{"formula": "TiPd2", "sg": "I4/mmm", "case": "-3% uniaxial strain along [100]", "xc": "TASK", "density of states N(E) averaged over approximately EF ± 0.2 eV [states/eV per atom]": 0.481, "average electron speed at the Fermi level [10⁵ m/s]": 4.181}
{"formula": "AlB3P3As", "sg": "Cm", "xc": "DFT-r2SCAN", "enthalpy of formation [eV atom⁻¹]": -0.2}
{"formula": "gamma-MnS", "sg": "P63mc", "case": "at 1 GPa", "xc": "DFT-r2SCAN", "remark": "not the ground state", "mean atomic volume [Å³/atom]": 22, "experiment": "MnS (F-43m) at ambient pressure: volume 21.95 Å³/atom (diffraction)"}
{"formula": "Li2AgAsSeS3", "sg": "Cm", "case": "+1.2% biaxial strain in the (100) plane", "xc": "DFT-PBEsol", "strain energy per atom [meV atom⁻¹]": 1.128, "mean biaxial stress (tension positive) [GPa]": 0.786}
{"formula": "CoPt2Cu3", "sg": "Pmmm", "case": "+1.5% biaxial strain in (001), no Poisson relaxation", "xc": "WC", "density of states N(E) averaged over approximately EF ± 0.2 eV [states/eV per atom]": 0.724, "spin polarisation near the Fermi level [%]": -50.04, "largest atomic spin magnetic moment [μ_B]": 1.919}
{"formula": "HfMoSn2Se8", "sg": "C2/m", "case": "-2.25% biaxial strain in the (010) plane, other dimensions held", "xc": "DFT-HSE06", "largest atomic spin magnetic moment [μ_B]": 1.739}
{"formula": "Sr2MnReO6", "sg": "Fm-3m", "case": "at a pressure of 16 GPa", "xc": "AM05", "remark": "doubtful", "net magnetization [Bohr magnetons per atom]": 0.1, "experiment": "Sr2MnReO6 (double perovskite, P21/c) at ambient pressure: saturation moment per atom 0.28 μB (4.2 K, at 5 T)"}
{"formula": "Ag4AlGa3Se8", "sg": "C2", "xc": "DFT-HSE06", "calculated band-gap energy [eV]": 1.6}
{"formula": "Mg2CdS2Te", "sg": "Cmc21", "xc": "DFT-PBEsol", "remark": "doubtful", "mh* (harmonic average over directions) [m_e]": 0.518}
{"formula": "C2N2Te3", "sg": "Pnma", "case": "at a pressure of 0.5 GPa", "xc": "r2SCAN+rVV10", "a [Å]": 10.03, "b-axis lattice constant [Å]": 14.46, "length of lattice vector c [Å]": 4.709, "volumetric mass density [g cm⁻³]": 4.229, "average nearest-neighbor distance ⟨dNN⟩ [Å]": 1.643, "minimum first-shell distance around C [Å]": 1.164}
{"formula": "beta-GaS", "sg": "P63/mmc", "case": "at 1 GPa", "xc": "TASK", "calculated band-gap energy [eV]": 2.5, "experiment": "GaS (P63/mmc) at ambient pressure: band gap 2.5 eV"}
{"formula": "LaAgSbF", "sg": "P4/nmm", "case": "-3% uniaxial strain along [001], other dimensions held", "xc": "DFT-r2SCAN", "remark": "doubtful: the gap is so narrow that the bands may be crossed or inverted", "calculated band-gap energy [eV]": 0.0}
{"formula": "TaW2Cu", "sg": "Fm-3m", "xc": "DFT-r2SCAN", "density of states N(E) averaged over approximately EF ± 0.2 eV [states/eV per atom]": 0.800}
{"formula": "Nb5MnRh4", "sg": "P4/mmm", "xc": "optB86b-vdW", "remark": "doubtful: it includes the strain energy of another functional's geometry", "enthalpy of formation [eV atom⁻¹]": -0.3}
{"formula": "Au2CdSiS3Se", "sg": "Cm", "xc": "MVS", "energy at which optical absorption first reaches 10 per micrometre [eV]": 3.060, "reflectivity R(λ = 589 nm) [%]": 22.48, "589 nm refractive index": 2.803, "Im(ñ) at 589 nm": 0.023, "193 nm refractive index": 2.177, "Im(ñ) at 193 nm": 1.555}
{"formula": "YPd4Cu2Si", "sg": "R-3m", "case": "+0.75% equibiaxial strain in (0001)", "xc": "DFT-r2SCAN", "εzz (z normal to the (0001) plane) [%]": -0.869}
{"formula": "Fe6BN2", "sg": "P-31m", "case": "at a pressure of 15 GPa", "xc": "PBEsol+DMFT", "highest long-lived on-site d-electron moment in the paramagnetic (PM) phase [μ_B]": 0.853, "largest instantaneous d-shell moment m_inst [μ_B]": 1.951, "QP mass enhancement": 2.164}
{"formula": "Ir2Ni2Ge3Si", "sg": "Pm", "case": "-1.5% biaxial strain in the (010) plane", "xc": "DFT-PBEsol", "mean atomic volume [Å³/atom]": 14}
{"formula": "Tl2RhF6", "sg": "Fm-3m", "xc": "DFT-r2SCAN", "net magnetization [Bohr magnetons per atom]": 0.1}
{"formula": "K2GeBr6", "sg": "I4/m", "xc": "PBEsol+D3", "electron band mass [m_e]": 0.47}
{"formula": "InGa6P4Sb3", "sg": "Cm", "case": "uniaxially strained by +1.5% along [010], zero transverse strain", "xc": "DFT-HSE06", "calculated band-gap energy [eV]": 0.8}
{"formula": "MgNiO2", "sg": "Pmmm", "xc": "PBEsol+SOC", "largest atomic spin magnetic moment [μ_B]": 1.252, "maximum on-site orbital magnetic moment (absolute value) [μ_B]": 0.128}
{"formula": "Co3CuNi4", "sg": "Cm", "case": "+3% biaxial strain in (001), no Poisson relaxation", "xc": "DFT-r2SCAN", "net magnetization [Bohr magnetons per atom]": 1.1}
{"formula": "Ca2TiRh3", "sg": "R-3m", "xc": "AM05", "calculated band-gap energy [eV]": 0.0}